DFT results

VSiC2 (11-20) (P3m1, no. 156), 4.7 Å thick film by DFT-LDA → E_vac − EF 4.85 eV
zinc-blende ZnSe (F-43m) by DFT (PBE) → average volume per atom 23.5 Å^3/atom; vs observed: volume = 22.76 Å³/atom (diffraction)
B2 CuPd (110) (Pm-3m, no. 221), 10.5 Å thick film by DFT-LDA (remark: doubtful) → density of states within about 0.2 eV of the Fermi energy 0.754 states/eV per atom
W2S3Se (P3m1, no. 156), N substituting for S (N_S) (site 2 of 3), substituted fraction x = 1/12 by HSE03 (remark: doubtful: the step to a band edge, which was taken from another method's bands, may not hold here) → theoretical highest occupied to lowest unoccupied eigenvalue gap 0.000 eV